PbSiAs$_{2}$ (R3m) | PBEsol | near-Fermi-level density of states (DOS, window half-width ≈ 0.2 eV): 0.456 states/eV per atom | Fermi-surface average of v$_{F}$: 6.794 10⁵ m/s
RuCo5 (Amm2), -1.5% biaxial strain in the (100) plane | PBEsol | near-Fermi-level density of states (DOS, window half-width ≈ 0.2 eV): 1.183 states/eV per atom | degree of spin polarisation around E$_{F}$: -10.31 % | maximum spin magnetic moment on a single atom: 1.628 μ_B | average in-plane stress (tensile positive): -8.655 GPa
NbTaSe$_{5}$ (Pm) | rSCAN | near-Fermi-level density of states (DOS, window half-width ≈ 0.2 eV): 0.590 states/eV per atom
Zn2BiBr (R-3m) | PBE+D3(BJ) | near-Fermi-level density of states (DOS, window half-width ≈ 0.2 eV): 0.305 states/eV per atom | Fermi-surface average of v$_{F}$: 8.003 10⁵ m/s
IrCo$_{3}$ (Pmm2), +1% isotropic strain within the (001) plane | PBE | near-Fermi-level density of states (DOS, window half-width ≈ 0.2 eV): 1.113 states/eV per atom | degree of spin polarisation around E$_{F}$: -25.39 % | maximum spin magnetic moment on a single atom: 1.807 μ_B | total energy per atom referenced to zero strain: 2.896 meV atom⁻¹ | average in-plane stress (tensile positive): 3.970 GPa
CoRh (Cmcm) | PBE (remark: not the ground state) | near-Fermi-level density of states (DOS, window half-width ≈ 0.2 eV): 1.437 states/eV per atom | Fermi-surface average of v$_{F}$: 2.128 10⁵ m/s | degree of spin polarisation around E$_{F}$: 11.24 % | maximum spin magnetic moment on a single atom: 1.765 μ_B
rock-salt TiN (Fm-3m) | LDA | near-Fermi-level density of states (DOS, window half-width ≈ 0.2 eV): 0.394 states/eV per atom | Fermi-surface average of v$_{F}$: 7.426 10⁵ m/s | G$_{VRH}$: 209.2 GPa | Hill-averaged Young's modulus: 515.1 GPa | C$_{11}$: 684.6 GPa | C$_{12}$: 136.6 GPa [experiment: shear modulus 173 GPa (Brillouin scattering), Young's modulus 340 GPa, C11 625 GPa (cubic), C12 171 GPa (cubic)]
WZrS4 (P-6m2) | LDA (remark: doubtful) | near-Fermi-level density of states (DOS, window half-width ≈ 0.2 eV): 0.177 states/eV per atom
TiNbPb$_{2}$O$_{6}$ (P4mm) | PBEsol | near-Fermi-level density of states (DOS, window half-width ≈ 0.2 eV): 0.257 states/eV per atom
D03 AlFe$_{3}$ | PBEsol | near-Fermi-level density of states (DOS, window half-width ≈ 0.2 eV): 0.885 states/eV per atom | Fermi-surface average of v$_{F}$: 2.525 10⁵ m/s | degree of spin polarisation around E$_{F}$: -46.84 % | maximum spin magnetic moment on a single atom: 2.397 μ_B [experiment: ordered moment 2.14 μB (ordered bcc, for Fe, Fe site with eight Fe neighbours)]
InPd$_{2}$Sb (P2$_{1}$), at 4 GPa | LDA (remark: doubtful) | near-Fermi-level density of states (DOS, window half-width ≈ 0.2 eV): 0.287 states/eV per atom
WHfGe2Si2 (C2, #5) | rSCAN | near-Fermi-level density of states (DOS, window half-width ≈ 0.2 eV): 0.191 states/eV per atom
TaNbLi$_{2}$Se$_{6}$ (R$\bar{3}$) | PBE | near-Fermi-level density of states (DOS, window half-width ≈ 0.2 eV): 0.119 states/eV per atom
PtWS$_{2}$Se$_{2}$ (C2/m) | rev-vdW-DF2 | near-Fermi-level density of states (DOS, window half-width ≈ 0.2 eV): 0.484 states/eV per atom
Co2PtNiSi4 (Pm), at 3 GPa | PBE | near-Fermi-level density of states (DOS, window half-width ≈ 0.2 eV): 0.311 states/eV per atom
Bi$_{2}$GaTl (P4/mmm), +2% isotropic strain within the (001) plane | PBEsol (remark: doubtful) | near-Fermi-level density of states (DOS, window half-width ≈ 0.2 eV): 0.434 states/eV per atom | Fermi-surface average of v$_{F}$: 6.118 10⁵ m/s | total energy per atom referenced to zero strain: 3.333 meV atom⁻¹
Ni$_{2}$PtFe$_{3}$ (C2/m), +2% isotropic strain within the (001) plane | PBE | near-Fermi-level density of states (DOS, window half-width ≈ 0.2 eV): 0.635 states/eV per atom | degree of spin polarisation around E$_{F}$: -49.07 % | maximum spin magnetic moment on a single atom: 2.772 μ_B | total energy per atom referenced to zero strain: 7.847 meV atom⁻¹ | average in-plane stress (tensile positive): 5.016 GPa
TiCo (Pm-3m) | LDA | near-Fermi-level density of states (DOS, window half-width ≈ 0.2 eV): 1.332 states/eV per atom | Fermi-surface average of v$_{F}$: 3.236 10⁵ m/s | maximum spin magnetic moment on a single atom: 0.000 μ_B
TiTaCN (P4/mmm), +5.4% [001]/[100] shear strain | PBE | near-Fermi-level density of states (DOS, window half-width ≈ 0.2 eV): 0.351 states/eV per atom | Fermi-surface average of v$_{F}$: 7.778 10⁵ m/s | total energy per atom referenced to zero strain: 15.14 meV atom⁻¹ | shear stress σ$_{s}$: 8.707 GPa
In2TeS (R-3m), at 0.5 GPa | WC | near-Fermi-level density of states (DOS, window half-width ≈ 0.2 eV): 0.466 states/eV per atom | Fermi-surface average of v$_{F}$: 7.566 10⁵ m/s
tetragonal Fe$_{2}$BaAs$_{2}$ (I4/mmm) | PBEsol | near-Fermi-level density of states (DOS, window half-width ≈ 0.2 eV): 0.693 states/eV per atom
WMoN2Cl2 (P-6m2) | PBE+D3(BJ) | near-Fermi-level density of states (DOS, window half-width ≈ 0.2 eV): 0.712 states/eV per atom
TaNbC$_{2}$ (P4/mmm) | PBEsol | near-Fermi-level density of states (DOS, window half-width ≈ 0.2 eV): 0.330 states/eV per atom | Fermi-surface average of v$_{F}$: 8.658 10⁵ m/s | G$_{VRH}$: 209.2 GPa | Hill-averaged Young's modulus: 519.0 GPa | C$_{11}$: 593.7 GPa | C$_{12}$: 253.0 GPa
NbTaAsSb (Imm2) | PBE | near-Fermi-level density of states (DOS, window half-width ≈ 0.2 eV): 0.234 states/eV per atom | Fermi-surface average of v$_{F}$: 3.594 10⁵ m/s
CuBi2S4, sheet, on the lattice of MnBi2S4 | WC | near-Fermi-level density of states (DOS, window half-width ≈ 0.2 eV): 0.531 states/eV per atom
WRuO4 (Cmmm), -3% biaxial strain in the (010) plane, other dimensions held | PBE | near-Fermi-level density of states (DOS, window half-width ≈ 0.2 eV): 0.428 states/eV per atom | average in-plane stress (tensile positive): -23.98 GPa
hexagonal NbB$_{2}$, +2.4% biaxial (0001) strain at constant perpendicular cell length | optB88-vdW | near-Fermi-level density of states (DOS, window half-width ≈ 0.2 eV): 0.370 states/eV per atom | Fermi-surface average of v$_{F}$: 7.590 10⁵ m/s | total energy per atom referenced to zero strain: 21.84 meV atom⁻¹ | average in-plane stress (tensile positive): 14.71 GPa
Ta$_{2}$S$_{5}$ (Cmmm), at 3 GPa | AM05 | near-Fermi-level density of states (DOS, window half-width ≈ 0.2 eV): 0.528 states/eV per atom
VN (Fm$\bar{3}$m) | PBEsol | near-Fermi-level density of states (DOS, window half-width ≈ 0.2 eV): 0.795 states/eV per atom | G$_{VRH}$: 178.8 GPa | Hill-averaged Young's modulus: 457.6 GPa | C$_{11}$: 699.5 GPa | C$_{12}$: 169.1 GPa | C$_{44}$: 136.7 GPa [experiment: shear modulus 142 GPa (NaCl type), Young's modulus 357 GPa (NaCl type); VN (Fm-3m): C11 533 GPa (film, line-focus acoustic microscopy), C12 135 GPa (film, line-focus acoustic microscopy), C44 133 GPa (film, line-focus acoustic microscopy)]
Zr3Cu (Pm-3m), -1.5% uniaxial strain along [111] | PBEsol | near-Fermi-level density of states (DOS, window half-width ≈ 0.2 eV): 1.195 states/eV per atom | Fermi-surface average of v$_{F}$: 3.029 10⁵ m/s | total energy per atom referenced to zero strain: 1.126 meV atom⁻¹ | uniaxial stress (tension positive): -1.290 GPa
CuTi (P$\bar{6}$m2), at 1.5 GPa | r2SCAN | near-Fermi-level density of states (DOS, window half-width ≈ 0.2 eV): 1.078 states/eV per atom | Fermi-surface average of v$_{F}$: 2.954 10⁵ m/s
ReMoC$_{2}$Se$_{2}$ (P2/m), at the lattice parameters of MoCrC$_{2}$Se$_{2}$ | r2SCAN | near-Fermi-level density of states (DOS, window half-width ≈ 0.2 eV): 0.310 states/eV per atom